{"formula": "TiSn2Se6", "case": "sheet, uniaxial strain εxx = +1.5%, x ∥ shortest lattice vector", "xc": "DFT-PBE", "remark": "doubtful: the gap is so narrow that the bands may be crossed or inverted", "theoretical minimum direct energy gap [eV]": 0.535}
{"formula": "Ba3Mo2O7", "sg": "I4/mmm, #139", "case": "biaxially strained by -2% in the (110) plane", "xc": "vdW-DF-cx", "mean atomic volume [A^3/atom]": 14.1}
{"formula": "barium orthotitanate (Ba2TiO4)", "sg": "I4/mmm, #139", "xc": "rigid-ion Morse (force field)", "incompressibility [GPa]": 102}
{"formula": "Ca3Ag3PBi2", "sg": "P-6, #174", "xc": "r2SCAN+D3(BJ)", "remark": "without LO-TO splitting", "top zone-centre optical mode [1/cm]": 245}
{"formula": "ordered Y3Sc0.5In0.5N4", "sg": "R-3m, #166", "case": "biaxially strained by -3% in the (10-10) plane, cell otherwise fixed", "xc": "DFT-PBEsol", "energy relative to the unstrained structure [meV per atom]": 36.36, "mean biaxial stress (tension positive) [GPa]": -14.94}
{"formula": "BaMnGe", "sg": "P4/nmm, #129", "case": "biaxially strained by -0.8% in the (001) plane", "xc": "DFT-PBE", "mean atomic volume [A^3/atom]": 29.5, "expt.": "unstrained BaMnGe (P4/nmm): volume 26.73 Å³/atom (diffraction)"}
{"formula": "Ag4AsF", "sg": "R-3m", "xc": "PW91", "average DOS within approximately ±0.2 eV of the Fermi level [states/eV per atom]": 0.182}
{"formula": "NiCuZn2", "sg": "Pmmm", "case": "-2.4% biaxial strain in the (010) plane", "xc": "DFT-PBE", "wavenumber of the lowest-lying optical phonon at the Brillouin zone centre (negative if imaginary) [1/cm]": 116.1}
{"formula": "ordered GaP0.5Sb0.5", "sg": "P-4m2, #115", "case": "constrained to the Ga2PAs lattice", "xc": "DFT-PBE", "mean distance to the closest neighbouring atom [Å]": 2.414, "mean Sb-site bond distance (CN = 4) [Å]": 2.531}
{"formula": "ordered ZrSe1.5S0.5", "case": "sheet, in-plane strain: +1.5%, biaxial", "xc": "DFT-PBEsol", "remark": "doubtful", "conduction band minimum below the vacuum level [eV]": 5.25}
{"formula": "WSSe", "sg": "P-3m1", "case": "+1.5% biaxial strain in the (0001) plane", "xc": "PBE+D3(BJ)", "strain along the (0001) plane normal [%]": -0.515}
{"formula": "ordered WS1.5Se0.5", "sg": "Cm, #8", "xc": "PBE+D3(BJ)", "theoretical electronic band gap [eV]": 0.87}